Computed values

CoIr3Si4 (space group Pm) by DFT (LDA) => DOS near EF (about ±0.4 eV) 0.377 states/eV per atom, energy of mixing ΔE_mix (reference states: IrSi and CoSi, both in space group Pnma) 10.56 meV per atom
Li2TaNbO6 (space group R3) by DFT-r2SCAN => energy of mixing ΔE_mix (reference states: LiNbO3 and LiTaO3, both in space group R3c) 2.129 meV per atom
TiNb2MoSi8 (space group C222), neutral Si monovacancy (V_Si) (next to 1 Mo, 2 Nb, 9 Si and 2 Ti), 24-site supercell, all Δμ = 0 relative to the elemental phases by DFT-PBEsol => defect formation enthalpy ΔHf 2.03 eV
Al5P3As2 (space group I-4m2), neutral Al antisite on the P site (Al_P) (site 1 of 2), 50-site supercell, all Δμ = 0 relative to the elemental phases by MACE-MPA-0 (machine-learned potential) => defect formation enthalpy ΔHf 2.90 eV
Mg2SnGeO6 (space group R3) by DFT-r2SCAN (remark: doubtful) => hole effective mass mh* harmonically averaged over directions 1.874 m₀
Pb2SSe (space group R-3m), (11-20) face, film thickness 6.4 Å by DFT-PBEsol => work function φ 4.37 eV
Si5C3Ge2 (space group Cm), Ga-on-Si substitution (Ga_Si) (site 5 of 5), 6.67% Ga doping by DFT-r2SCAN => DOS near EF (about ±0.4 eV) 0.119 states/eV per atom
W3MoSe3Te5 (space group Pm), P substituting for Se (site 1 of 3), 1 in 6 by optB88-vdW => DOS near EF (about ±0.4 eV) 0.319 states/eV per atom
Si2CGe (space group P3m1), (11-20) face, film thickness 5.2 Å by DFT-PBEsol => work function φ 4.74 eV
zinc blende GaP (space group F-43m), (110) face, film thickness 5.8 Å by rSCAN => γ_surf 0.96 J m-2 [experiment: surface energy 1.9 J/m² (zinc-blende, (110) face)]
wurtzite InN (space group P63mc), (10-10) surface, 6.2 Å film by DFT-PBE => valence band maximum below the vacuum level 5.20 eV
w-BN (space group P63mc), (10-10) face, film thickness 13.2 Å by non-SCC DFTB+LJ (tight binding) => calculated Eg (direct) 5.337 eV [experiment: BN (hexagonal (layered), P63/mmc): smallest direct gap 6.42 eV (film, 300 K, photocurrent excitation spectroscopy)]
LiCuO (space group I4/mmm), (110) surface, 12.0 Å film by PBE+D3 => CBM depth below vacuum 2.41 eV
Si2N2O (space group Cmc21), Ge-on-N substitution (Ge_N), 1/16 substitution by DFT-PBEsol => total magnetization of the cell 1 Bohr magnetons, largest on-site spin moment 0.347 Bohr magnetons
GaAl4As4P (space group I-4) by DFT-PBE => hole effective mass mh* harmonically averaged over directions 0.238 m₀
Hf2Ti2CN (space group Cmmm), (010) surface, 3.8 Å film by DFT-PBE => work function φ 3.66 eV
SnGe4SeTe4 (space group Cm), P-on-Te substitution (P_Te) (site 1 of 4), 1/12 substitution by DFT-PBEsol => substitutional energy 0.61 eV
wurtzite MgTe, neutral O interstitial defect (O_i), 36-atom simulation cell, Mg-rich chemical potentials by SevenNet-0+D3(BJ) (machine-learned potential) => defect formation enthalpy ΔHf -1.16 eV
SnSiS2Se2 (space group C2), neutral S vacancy, under +3% of biaxial strain in the (001) plane ({110} on the underlying tetragonal axes), 30-atom cell, from the pure elements by PBEsol+D3(BJ) (remark: doubtful: it includes the strain energy of another functional's geometry) => defect formation enthalpy ΔHf 2.00 eV
Cd2SeS (space group Pmn21), (100) face, film thickness 8.6 Å by AM05 => valence band maximum below the vacuum level 5.78 eV
InGa3AlP5 (space group R3m), (11-20) face, film thickness 5.9 Å by DFT-r2SCAN => calculated Eg (direct) 0.898 eV
WMo3S8 (space group Cm) by GFN1-xTB (tight binding) => calculated largest gap near EF 1.244 eV, calculated HOMO-LUMO energy gap ΔEHL 1.244 eV
Hf2Au (space group I4/mmm), neutral Au vacancy, under -0.75% of biaxial strain in the (001) plane, 27-atom cell, Hf-rich by DFT-PBEsol => defect formation enthalpy ΔHf 0.93 eV
Fe3Co2Pt (space group P2/m), Ni substituting for Co (14-fold site), 12.5% Ni by DFT-PBE (remark: doubtful: the cells may differ in a second way, such as a distortion that only some of them made, so their differences needn't come from the stated change) => DOS near EF (about ±0.4 eV) 0.796 states/eV per atom, near-EF spin polarization -54.68 %, total magnetization of the cell 47.6 Bohr magnetons, largest on-site spin moment 2.891 Bohr magnetons
AlB2-type HfB2 (space group P6/mmm) by DFT-PBEsol => DOS near EF (about ±0.4 eV) 0.088 states/eV per atom, isotropic shear modulus μ (Hill approximation) 251.3 GPa, Young's modulus (Voigt–Reuss–Hill average) 571.1 GPa, C11 618.7 GPa, C12 68.88 GPa, C13 132.1 GPa [experiment: shear modulus 228 GPa, Young's modulus 500 GPa (polycrystal)]
BaMoS4 (space group I41/a), (001) surface, 16.2 Å film by DFT-PBEsol => calculated Eg (direct) 1.062 eV
Ag2Cu2Al (space group I4mm), neutral Al antisite on the Cu site (Al_Cu) (13-fold site), 25-site supercell, all Δμ = 0 relative to the elemental phases by PET-MAD-S 1.6 (machine-learned potential) => defect formation enthalpy ΔHf -0.53 eV
InGaAlN3 (space group Cm), (010) face, film thickness 4.9 Å by DFT-PBEsol => average nearest-neighbour interatomic distance 1.893 angstrom, extent of the slab's atomic coordinates along the surface normal 3.244 angstrom, minimum interatomic distance 1.807 angstrom
In2BrCl, freestanding sheet by BLYP (remark: doubtful) => CBM depth below vacuum 2.33 eV
SnSi (space group Pmma), (100) surface, 4.2 Å film, hydrogen-capped by DFT-PBEsol => CBM depth below vacuum 3.86 eV
Ca2Mg4AsN3 (space group Cm), neutral As monovacancy (V_As), 50-site supercell by DFT-PBE => average nearest-neighbor outward relaxation at the defect site -0.079 angstrom, maximum atomic displacement in the host lattice 0.618 angstrom
Sn2SiGeO8 (space group Pmmm) by rigid-ion Morse (force field) => isotropic shear modulus μ (Hill approximation) 119.2 GPa, Young's modulus (Voigt–Reuss–Hill average) 308.7 GPa, highest zone-center phonon frequency of the computed cell 968.9 cm⁻¹, ν (Hill average) 0.295, longitudinal sound speed in the polycrystalline material 8.138 km/s, polycrystalline shear wave velocity 4.388 km/s